Simulation summary

1. ordered Si$_{1.5}$Sn$_{0.5}$C (No. 150): GLLB-SC CBM effective mass 0.41 mₑ
2. BaSrPb6 (Fm-3m): GGA-PBEsol mean density of states in a window of roughly ±0.4 eV centred on E$_F$ 0.425 states/eV per atom
3. GeSiCSn(11$\bar{2}$0) (No. 160), 9.4 Å slab: r²SCAN work function Φ 4.68 eV
4. BiMn2SbO6 (R3), Pt substituting for Mn (site 1 of 2), 1 in 6: GGA-PBE total spin moment m$_s$ of the cell 21 μ_B, maximum atom-resolved spin moment 4.055 μ_B
5. ordered CdSe$_{0.8}$Te$_{0.2}$ (No. 119): bond-order (force field) compression modulus 50 GPa
6. gold (Au), (111) surface, 21.6 Å slab: DFT-LDA (remark: doubtful: it includes the strain energy of another functional's geometry) γ$_{surf}$ 1.26 J/m^2; vs observed: Au (Fm-3m): mean surface energy = 1.39 J/m² (at melting point)
7. ordered W$_{0.5}$Mo$_{0.5}$N (No. 194), neutral V$_{W}$, 32 atoms/cell: GGA-PBEsol mean radial displacement of the defect's first coordination shell (positive outward) -0.005 angstrom, maximum displacement of a host atom from its unrelaxed position 0.105 angstrom
8. SnMg$_{14}$Li (No. 38), neutral V$_{Mg}$ (site 6 of 7), 32 atoms/cell: PW91 mean density of states in a window of roughly ±0.4 eV centred on E$_F$ 0.397 states/eV per atom
9. Hg3S2Te (P3m1), (11-20) surface, 4.4 Å film: GGA-PBEsol ionisation energy 5.32 eV
10. FeOCl-type zirconium nitride bromide: PBE+D2 computed VBM–CBM gap 1.81 eV
11. strontium chloride (SrCl$_2$) (No. 58): PET-OMAD-S+D3(BJ) (machine-learned potential) average volume per atom 31.5 Å^3/atom; vs observed: SrCl2 (Fm-3m): volume = 28.30 Å³/atom (diffraction)
12. ordered W$_{0.75}$Mo$_{0.25}$STe (No. 6), neutral H$_{i}$, 24-atom supercell, referenced to the pure elements: GGA-PBE (remark: doubtful: it includes the strain energy of another functional's geometry) E$_{form}$ 0.71 eV
13. L10 PtPd: SevenNet-0 (machine-learned potential) compression modulus 185 GPa
14. AlScYN$_3$ (No. 156), S$_{N}$ (next to 3 Al and 3 Sc), 1 out of 12: SevenNet-l3i5 (machine-learned potential) ΔE$_{sub}$ 0.39 eV
15. NbTa$_5$N$_6$ (No. 189): GGA-PBEsol elastic tensor component C$_{33}$ 713.8 GPa, elastic tensor component C$_{44}$ 202.8 GPa
16. ordered In$_{0.5}$Ga$_{0.5}$Se (No. 8), isolated sheet, number of layers: 2: rVV10 (remark: doubtful) electron affinity 4.28 eV